Calculated properties

r2SCAN meta-GGA run on PdIn [Pm-3m, #221] finished: transverse sound speed c_T = 1.81 km s⁻¹, Debye characteristic temperature = 230 K
r2SCAN meta-GGA run on alpha-Tl finished: transverse sound speed c_T = 0.713 km s⁻¹, Debye characteristic temperature = 75.4 K; vs measured: transverse speed of sound 480 m/s, Debye temperature 96 K (hexagonal)
r2SCAN meta-GGA run on α-Sc finished: transverse sound speed c_T = 3.53 km s⁻¹; vs measured: transverse speed of sound 3.07 km/s (polycrystal, transducer transit time)